First-principles data

When BaSr4 (space group R-3m) is calculated with AM05, the volume per atom is 51.3 Å3/atom.
When AlInNiPd (space group F-43m) is calculated with GGA-PBEsol, the volume per atom is 14.6 Å3/atom.
When BaAsF (space group Cmcm) (-1% biaxial strain in the (001) plane) is calculated with rev-vdW-DF2, the volume per atom is 23.8 Å3/atom.
We ran OFR2 on Au (gold) (space group Fm-3m) (uniaxial strain ε = +3% along [001]) and found that its volume per atom is 17.2 Å3/atom. Measurements on unstrained Au (Fm-3m) find a volume of 16.88 Å³/atom (293 K, diffraction).
When O6SiTi2 (space group P-31m) is calculated with rigid-ion Morse (force field), the volume per atom is 9.6 Å3/atom.
When Al2Fe7 (space group P-3m1) is calculated with r²SCAN, the volume per atom is 12.0 Å3/atom.
We ran GGA-PBEsol on TiV4W (space group F-43m) and found that its volume per atom is 14.0 Å3/atom.
We ran OFR2 on ordered Mg0.5Zn0.5S0.25Te0.75 (space group Pmm2) (uniaxial strain ε = +2% along [100]) and found that its volume per atom is 27.8 Å3/atom.
When Ca2Pd3Sn2 (space group R3m) is calculated with r²SCAN, the volume per atom is 21.4 Å3/atom.
When K2HOCl (space group P21/m) (+1% uniaxial strain along [001]) is calculated with MACE-MPA-0 (machine-learned potential), the volume per atom is 22.1 Å3/atom.
When gamma-TiAl (space group P4/mmm) is calculated with r²SCAN+D3(BJ)-ATM, the volume per atom is 15.9 Å3/atom.
We ran r²SCAN on BaPtO3 (barium platinate) (space group Cmcm) and found that its volume per atom is 13.7 Å3/atom.
We ran r²SCAN on Cu3Ni (space group Pm-3m) and found that its volume per atom is 11.1 Å3/atom.
We ran LDA on Mg2Cd4SeTe5 (space group P3m1) and found that its volume per atom is 31.5 Å3/atom.
When CdSn3S4 (space group P4/mmm) is calculated with LDA, the volume per atom is 22.2 Å3/atom.
We ran PET-MAD-S 1.6 (machine-learned potential) on Al3GaN3P (space group Cm) (biaxially strained by +1.5% in the (010) plane) and found that its volume per atom is 13.1 Å3/atom.